Calculated properties

* KTaO3 in Pm-3m, at 2 GPa: DFT-LDA calculated energy gap 2.12 eV; vs experiment: KTaO3 (perovskite, Pm-3m) at ambient pressure: band gap = 3.5 eV (approximate)
* double perovskite Ba2MgWO6 in Fm-3m: HSE06@PBE calculated energy gap 4.70 eV
* cubic LiI (lithium iodide) in Fm3̄m, #225, -0.75% (001) biaxial strain: HSE06@PBE calculated energy gap 5.25 eV; vs experiment: unstrained LiI (rock salt, Fm-3m): band gap = 6.1 eV (mostly low-temperature values)
* cubic NaSbF₆ (sodium hexafluoroantimonate) in Fm3̄m, #225: PBE0@PBE calculated energy gap 8.50 eV
* stishovite (SiO2) in P42/mnm, at 2.5 GPa: PBE0@PBE calculated energy gap 8.40 eV; vs experiment: SiO2 (P42/mnm) at ambient pressure: optical gap = 8.75 eV (single crystal, 290 K, optical absorption threshold)
* zinc-blende BeS in F-43m: HSE06@PBE calculated energy gap 4.06 eV; vs experiment: band gap = 5.5 eV
* half-Heusler lithium zinc arsenide in F4̄3m, #216: r2SCAN meta-GGA calculated energy gap 1.23 eV; vs experiment: band gap = 1.51 eV
* trigonal scandium gallium nitride (Sc₂GaN₃) in P3̄m1, #164, fixed Sc₂InN₃ cell: DFT (PBEsol) calculated energy gap 0.82 eV
* zinc-blende cadmium selenide in F4̄3m, #216, -2.4% [001] uniaxial strain: HSE06@PBE calculated energy gap 1.31 eV; vs experiment: unstrained CdSe (zincblende, F-43m): band gap = 1.7 eV (300 K)
* B20 ruthenium monosilicide: HSE06 hybrid DFT (remark: doubtful: the step to a band edge, which was taken from another method's bands, may not hold here) calculated energy gap 0.66 eV; vs experiment: band gap = 0.31 eV (activated resistivity)
* hexagonal Na3Sb in P63/mmc: DFT-LDA calculated energy gap 0.51 eV; vs experiment: band gap = 1.1 eV (hexagonal, Na3As type, n-type)
* cubic gallium phosphide, -1.2% (001) biaxial strain: PBE0@PBE calculated energy gap 2.77 eV; vs experiment: GaP (F-43m): band gap = 2.3 eV (p-type)
* rhombohedral ordered Ga₀.₅Al₀.₅N in R3m, #160: DFT-LDA calculated energy gap 2.72 eV
* silicon-I: PBE0@PBE calculated energy gap 1.76 eV; vs experiment: band gap = 1.12 eV (adamantine, 300 K)
* AuPd2In in P3m1: DFT (PBEsol) calculated energy gap 0.00 eV
* hexagonal ordered Mg₀.₅Zn₀.₅O in P6̄m2, #187, biaxially strained by -3% in the (0001) plane, cell otherwise fixed: HSE06@PBE calculated energy gap 3.35 eV; vs experiment: Mg0.5Zn0.5O (alloy): band gap = 4.5 eV (film, metastable solid solution)